Simulation summary

* ZrTi2 (10-12) (P6/mmm, #191): r²SCAN surface formation energy 1.92 J/m2
* SrReO4 (I4_1/a, #88): r²SCAN ρ 6.31 g/cc, formation energy ΔEcp relative to the most competing phases 5 meV per atom, cohesion energy 5.82 eV per atom
* ScFe8In4 (I4/mmm, #139): r²SCAN ρ 7.68 g/cc, formation energy ΔEcp relative to the most competing phases 167 meV per atom, cohesion energy 3.88 eV per atom, total density of states (TDOS) at EF 0.51 per eV per atom
* MnFe3Si8 (P4/mmm): r²SCAN (remark: the magnetic order is undecided) net magnetization 0.10 μ_B/atom
* Co2Sn3Se3 (R-3): r²SCAN ρ 7.11 g/cc, formation energy ΔEcp relative to the most competing phases -4 meV per atom, cohesion energy 3.70 eV per atom
* VP4 (C2/c, #15): r²SCAN maximum local moment m_max 1.62 μ_B, net magnetization 0.00 T, energy change from FM to the most stable non-FM ordering -145 meV per magnetic atom
* PrMg2Ni (Cmcm, #63): r²SCAN (remark: 4f levels left out) calculated energy gap 0.00 eV
* CaCu5 (P6/mmm, #191): r²SCAN formation enthalpy -0.12 eV per atom
* VCo (Pm-3m, #221): r²SCAN ρ 7.58 g/cc, formation energy ΔEcp relative to the most competing phases -52 meV per atom, cohesion energy 4.83 eV per atom, total density of states (TDOS) at EF 0.42 per eV per atom
* KYO2 (R-3m, #166): r²SCAN formation enthalpy -3.02 eV per atom
* HoAlO3 (Pnma, #62): r2SCAN+U shear modulus G 128 GPa, elastic modulus 321 GPa
* w-BN (P63mc): HSE calculated lowest direct bandgap 9.95 eV; vs experiment: BN (hexagonal (layered), P63/mmc): smallest direct gap 6.42 eV (film, 300 K, photocurrent excitation spectroscopy)
* CaB2C6 (Fmm2): r2SCAN, quasi-harmonic to first order thermodynamic Gruneisen parameter γth at T = 300 K from the r2SCAN meta-GGA 0.74, αV BT (300 K, r²SCAN) 1.18 MPa/K
* Pd7Zn (Fm-3m, #225): r²SCAN ρ 11.43 g/cc, formation energy ΔEcp relative to the most competing phases 9 meV per atom, cohesion energy 3.94 eV per atom, total density of states (TDOS) at EF 1.61 per eV per atom
* Ti2Si (P-62m): r²SCAN formation enthalpy -0.71 eV per atom
* Sc3Co8Sn (P3m1): r²SCAN ρ 7.29 g/cc, formation energy ΔEcp relative to the most competing phases 28 meV per atom, cohesion energy 4.64 eV per atom, total density of states (TDOS) at EF 0.72 per eV per atom
* Ni3Rh13 (Amm2, #38): r²SCAN maximum local moment m_max 0.96 μ_B, net magnetization 0.00 T, absolute spin polarisation at the Fermi level 0.00 %, energy change from FM to the most stable non-FM ordering -4 meV per magnetic atom
* TiNbIr2 (P4/mmm): r²SCAN ρ 14.19 g/cc, formation energy ΔEcp relative to the most competing phases -9 meV per atom, cohesion energy 7.14 eV per atom, total density of states (TDOS) at EF 0.30 per eV per atom
* zinc-blende AgI: r²SCAN ρ 5.48 g/cc, formation energy ΔEcp relative to the most competing phases -81 meV per atom, cohesion energy 2.37 eV per atom; vs experiment: density 5.683 g/cm³ (miersite (α), 303 K); AgI (phase not stated): cohesive energy 2.36 eV per atom (four-coordinate structure)
* double perovskite NaCa2IO6: r2SCAN+rVV10 formation enthalpy -2.05 eV per atom
* MnFeO(PO4) (Pnma, #62): r²SCAN ρ 4.07 g/cc, formation energy ΔEcp relative to the most competing phases -4 meV per atom, cohesion energy 5.33 eV per atom
* Sc3MgC4 (Immm), (112) surface: r²SCAN surface formation energy 1.43 J/m2
* FeTi2O5 (Cmcm, #63): HSE net magnetization 0.00 μ_B/atom
* B3 MgSe: the RPA on formation and cohesion (on r2SCAN's orbitals) RPA cohesive energy 3.39 eV per atom, E_f (RPA) -1.517 eV per atom; vs experiment: MgSe (phase not stated): cohesive energy 662 kJ/mol, or 3.43 eV per atom (heats of formation), formation enthalpy -65.2 kcal/mol (298 K)
* orthorhombic MgGeN2 (Pna2_1, #33): r²SCAN bulk elastic modulus 162 GPa
* Li2Ta4O11 (R-3c): G₀W₀@r2SCAN, before the exciton one-shot GW bandgap before subtracting the exciton binding energy 5.40 eV
* Fe3Al2Ge (P63/mmc), (10-11) surface: r²SCAN surface formation energy 1.59 J/m2
* AgSn2Te3 (Immm, #71): the RPA on the volume (on r2SCAN's orbitals) equilibrium volume V0 within the random phase approximation (RPA) 28.42 A^3/atom
* ScF3 (Pm-3m, #221): r²SCAN net magnetization 0.00 μ_B/atom
* cubic perovskite CsSnCl3: r2SCAN+rVV10 net magnetization 0.00 μ_B/atom
* Fe7Al (Im-3m, #229): r²SCAN maximum local moment m_max 2.75 μ_B, net magnetization 2.19 T, absolute spin polarisation at the Fermi level 18 %, energy change from FM to the most stable non-FM ordering 156 meV per magnetic atom
* Cs2K4Zn2O5 (P4_2/mnm, #136), spin-unpolarized: r2SCAN+rVV10 V/N 20.7 A^3/atom